First-principles data

Zr<sub>4</sub>AsO<sub>2</sub>S (P-6m2, #187) by r2SCAN -> cell volume per atom 15.5 Å^3/atom
Ga<sub>2</sub>AlP<sub>3</sub> (I-4m2, #119) by GFN1-xTB (tight binding) -> cell volume per atom 22.1 Å^3/atom
C54 TiSi<sub>2</sub> by HSE06 -> cell volume per atom 13.9 Å^3/atom; vs experiment: volume = 14.14 Å³/atom (diffraction)
LiIrO<sub>2</sub> (P-3m1, #164) by LDA -> cell volume per atom 10.0 Å^3/atom
Ca<sub>6</sub>InGaO<sub>2</sub> (Fm-3m, #225), at 2 GPa by HSE06 -> cell volume per atom 21.8 Å^3/atom
Hg<sub>3</sub>PbSe<sub>4</sub> (P-43m, #215) by r2SCAN+rVV10+SOC -> cell volume per atom 31.1 Å^3/atom
InGa5As6 (P3m1) by r2SCAN -> cell volume per atom 23.7 Å^3/atom
CsGaPH (P3m1, #156) by r2SCAN -> cell volume per atom 23.0 Å^3/atom